Calculated properties

According to OFR2, CuRhTi4 (P4/mmm) has a theoretical band gap Eg of 0.0 eV.
At the HSE06 level, NbTaGe3As (Cm) shows a theoretical band gap Eg of 0.0 eV.
At the PBEsol level, ZnAgAu5 (P4/mmm) shows a theoretical band gap Eg of 0.0 eV.
At the HSE06 level, Co2Mo (Cmcm) shows a theoretical band gap Eg of 0.0 eV.
At the HSE06 level, BaPdInZn2 (I4mm) (on the lattice of BaPdInSn2) shows a theoretical band gap Eg of 0.0 eV.
According to HSE06, Cu2BaP2 (P4/nmm) has a theoretical band gap Eg of 0.0 eV.
Experimentally, SnSe (Pnma) has a band gap of 0.9 eV (approximate). At the LDA level, stannous selenide (Cmc2_1) shows a theoretical band gap Eg of 0.5 eV.
According to HSE06, ZnMgGeS4 (I-4) (+2.4% strain along [110], no Poisson relaxation) has a theoretical band gap Eg of 3.4 eV.
According to HSE06+D3(BJ), SnSTe (P2_1/c) has a theoretical band gap Eg of 1.5 eV.
According to HSE06, GaIn2Sc3N6 (P3m1) has a theoretical band gap Eg of 2.3 eV.
At the r2SCAN+rVV10 level, CdAu2GeSe2Te2 (Fmm2) (lattice parameters set to Ag2CdGeSe2Te2 values) shows a theoretical band gap Eg of 0.0 eV.
According to HSE06, ordered Mo0.4W0.6N (P-6m2) has a theoretical band gap Eg of 0.0 eV.
When Bi2O2ClI (alloy, P4/nmm) is measured, the band gap is 1.86 eV (optical absorption edge). At the HSE06 level, Bi2O2ClI (P4mm) shows a theoretical band gap Eg of 2.3 eV.
At the HSE06 level, ilmenite-type nickel titanium trioxide (uniaxial strain ∥ [1-100]: +4.5%) (remark: not the ground state) shows a theoretical band gap Eg of 4.0 eV.
According to HSE06, pyrochlore Lu2Ti2O7 (Fd-3m) has a theoretical band gap Eg of 4.3 eV.
According to HSE12s, MnSiAl (P4_2/mmc) has a theoretical band gap Eg of 0.0 eV.
According to B1WC, 3R-moly disulfide (R3m) (biaxial ε∥ = -0.8%, (0001) plane) has a theoretical band gap Eg of 1.7 eV.
At the HSE06 level, AlInLi2SeS3 (Cm) shows a theoretical band gap Eg of 3.0 eV.
At the N12-SX level, Sb4Se3 (Pnma) (under 1.5 GPa pressure) shows a theoretical band gap Eg of 1.4 eV.
According to HSE06, ScFrSe2 (P6_3/mmc) has a theoretical band gap Eg of 2.3 eV.
In the lab, In0.5Ga0.5P (phase not stated) shows a band gap of 1.86 eV (lattice-matched to GaAs; varies with ordering). According to PBEsol, ordered In0.5Ga0.5P (R3m) has a theoretical band gap Eg of 0.7 eV.
Experimentally, RbIO3 (R3m) has an optical gap of 4.0 eV (at an unstated temperature). According to optPBE-vdW, rubidium iodate (R3c) has a theoretical band gap Eg of 2.7 eV.
According to HSE06, SnSiGe2 (R3m) (-1.5% biaxial strain in the (0001) plane) (remark: doubtful) has a theoretical band gap Eg of 0.3 eV.
At the r2SCAN-L level, HfRhCuSn (F-43m) shows a theoretical band gap Eg of 0.0 eV.
According to HSE06, BiTl2Ag3O6 (C2/m) (biaxial ε∥ = +1.6%, (100) plane) has a theoretical band gap Eg of 2.0 eV.
According to r2SCAN, Bi2Ag2RbK3 (Pm) has a theoretical band gap Eg of 1.1 eV.
At the HSE06 level, AlAgMg2S4 (I-42m) shows a theoretical band gap Eg of 3.5 eV.
At the PBEsol level, Pb3CdSnS5 (R3m) (+1% uniaxial strain along [0001], other dimensions held) shows a theoretical band gap Eg of 0.2 eV.
At the rVV10 level, MnTeF (P3m1) (lattice parameters set to MnSeF values) shows a theoretical band gap Eg of 0.0 eV.
Experimentally, SrSnO3 (Pnma) has an optical gap of 3.88 eV (298 K, direct allowed transition, undoped, UV-visible absorption). According to PBEsol, strontium tin oxide (Cmcm) (uniaxial strain ∥ [100]: +1.6%) has a theoretical band gap Eg of 2.2 eV.
At the PBEsol+U level, BiMoBaO6 (P312) (lattice parameters set to BaMoSbO6 values) shows a theoretical band gap Eg of 0.0 eV.
According to HSE06, PtSrH4 (Immm) has a theoretical band gap Eg of 2.4 eV.